{"formula": "Na2ZnBr2I2", "sg": "P1", "xc": "PBEsol", "bulk modulus B [GPa]": 7}
{"formula": "Sn₃Rb₂Te₅", "sg": "No. 12", "xc": "PET-MAD-S 1.6 (machine-learned potential)", "remark": "without LO-TO splitting", "highest Γ-point phonon frequency [cm^-1]": 161}
{"formula": "Ta3W2Mo3", "sg": "Immm", "xc": "PBEsol", "cell volume per atom [Å³ per atom]": 16.2}
{"formula": "Rh₆Hf₇", "sg": "No. 166", "case": "constrained to the Ta₇Rh₆ lattice", "xc": "PBEsol", "mean density of states in a window of roughly ±0.4 eV centred on EF [states/eV per atom]": 0.719}
{"formula": "Ru₂Ba₂AsPF₂", "sg": "No. 74", "case": "shear strain of +4.5% between the [100] and [001] directions", "xc": "sX-LDA", "calculated band gap [eV]": 0.00}
{"formula": "Pd₆MnTa", "sg": "No. 123", "case": "under 10 GPa", "xc": "PBEsol+DMFT", "largest local d moment surviving at long times in the paramagnet [μ_B]": 4.094, "largest unscreened (instantaneous) d-shell local moment [μ_B]": 4.170}
{"formula": "NaNCO", "sg": "R3m", "case": "at 4 GPa", "xc": "HSE06@PBE", "calculated band gap [eV]": 6.04}
{"formula": "WMoS3Se", "case": "sheet, +1% uniaxial strain in its plane, at right angles to a shortest lattice vector", "xc": "mTASK", "remark": "doubtful", "valence band maximum below the vacuum level [eV]": 5.88}
{"formula": "α-cristobalite SiO₂", "sg": "No. 92", "xc": "PBEsol", "remark": "without LO-TO splitting", "highest Γ-point phonon frequency [cm^-1]": 1177, "observed": "highest zone-centre phonon 1196 cm⁻¹ (powder, infrared spectroscopy)"}
{"formula": "Zn₄Ir₃", "sg": "No. 166", "xc": "PBEsol", "mean density of states in a window of roughly ±0.2 eV centred on EF [states/eV per atom]": 0.678, "Hill shear modulus [GPa]": 47.66, "VRH Young's modulus [GPa]": 131.6, "C11 [GPa]": 281.3, "C12 [GPa]": 163.9, "C13 [GPa]": 126.6}
{"formula": "PdNa₂Cl₆", "sg": "No. 148", "xc": "vdW-DF-cx", "lowest zone-center optical phonon frequency (negative if imaginary) [cm^-1]": 61.42}
{"formula": "high-temperature tetragonal NbPO₅", "xc": "HSE06", "calculated smallest direct gap [eV]": 5.289}
{"formula": "ZrIr3Ge2Si2", "sg": "Pm", "xc": "r²SCAN", "mean density of states in a window of roughly ±0.2 eV centred on EF [states/eV per atom]": 0.412}
{"formula": "CdCN2", "sg": "R-3m", "case": "-1.6% biaxial strain in the (0001) plane", "xc": "GLLB-SC", "remark": "doubtful", "orientationally averaged effective hole mass (harmonic average) [m₀]": 0.866}
{"formula": "Nb₂HfSi₂C₅", "sg": "No. 160", "xc": "HSE06", "remark": "doubtful: it includes the strain energy of another functional's geometry", "heat of formation [eV/atom]": 0.02}
{"formula": "Ag₆Ni", "sg": "No. 139", "xc": "EAM (force field)", "lowest zone-center optical phonon frequency (negative if imaginary) [cm^-1]": 49.07}
{"formula": "VPtGeSi", "sg": "No. 99", "xc": "LDA", "remark": "doubtful", "mean Fermi speed [10⁵ m/s]": 3.310}
{"formula": "Cs₆OS₂", "sg": "No. 164", "case": "under 0.5 GPa", "xc": "PBEsol", "strong-absorption onset (α = 10 μm⁻¹) [eV]": 2.822, "reflectance at 589 nm [%]": 17.69, "n at 589 nm": 2.452, "extinction coefficient at 589 nm": 0.000, "n at 193 nm": 1.511, "extinction coefficient at 193 nm": 0.843}
{"formula": "MgNi₇", "sg": "No. 225", "case": "ε_biax = -0.5% in the (001) plane", "xc": "EAM (force field)", "E_strained − E_unstrained [meV/atom]": 0.215, "mean biaxial stress (tension positive) [GPa]": -0.557}
{"formula": "Zn₂SrSb₂", "sg": "No. 164", "xc": "PBEsol", "mean density of states in a window of roughly ±0.2 eV centred on EF [states/eV per atom]": 0.044}
{"formula": "SrPtSn2", "sg": "Cmcm", "xc": "MS-PBEl", "mean density of states in a window of roughly ±0.2 eV centred on EF [states/eV per atom]": 0.430}
{"formula": "Al₅W₂Ti", "sg": "No. 123", "xc": "LAK", "mean density of states in a window of roughly ±0.2 eV centred on EF [states/eV per atom]": 0.496}
{"formula": "Mo₁₁W", "sg": "No. 71", "case": "shear strain of +1.8% between the [001] and [010] directions", "xc": "PBEsol", "mean density of states in a window of roughly ±0.4 eV centred on EF [states/eV per atom]": 0.639, "E_strained − E_unstrained [meV/atom]": 1.729, "stress in shear [GPa]": 2.032}
{"formula": "Co₂NpGe₂", "sg": "No. 139", "xc": "PET-OMat-S (machine-learned potential)", "cell volume per atom [Å³ per atom]": 15.9}